According to BEEF-vdW, SrCa3Ag4 [Pmm2] has a N(E) within ~0.4 eV of EF of 0.570 states/eV per atom.

According to DFT-HSE06, the (0001) facet of D024 TiPt₃ (11.2 Å thin film) has a vacuum work function of 5.34 eV. As measured, TiPt3 (Pm-3m) has a work function of 5.02 eV (single crystal, (111) face, ultraviolet photoelectron spectroscopy).

At the BEEF-vdW level, the (11-20) facet of Hf₄C₂AsS [P-6m2, No. 187] (6.7 Å thin film) shows a calculated band gap Eg of 0.00 eV.

According to r2SCAN+rVV10, a Mo_V center (next to 1 Rh and 13 V) in V-Rh compound V₇Rh [I4/mmm, No. 139] (1/28 substitution) has a N(E) within ~0.4 eV of EF of 0.907 states/eV per atom.

According to r2SCAN+SOC, a Pd_Pt center in gamma′-Pt₃Al (1/24 substitution) has a N(E) within ~0.4 eV of EF of 0.576 states/eV per atom.

According to BEEF-vdW, a Pt_Ni center in Ni₂SiO₄ spinel (1/8 substitution) (remark: doubtful: it includes the strain energy of another functional's geometry) has a ΔE_sub of 3.32 eV.

At the BLYP level, Si substituting for Ag in Ti2Ag [I4/mmm] (1 in 9) shows a N(E) within ~0.4 eV of EF of 0.953 states/eV per atom.

At the HSEsol level, the (1 0 0) facet of ordered Mg₀.₅Hg₀.₂₅Zn₀.₂₅Se [I-42m, No. 121] (5.9 Å thin film) shows a conduction band minimum below the vacuum level of 4.85 eV.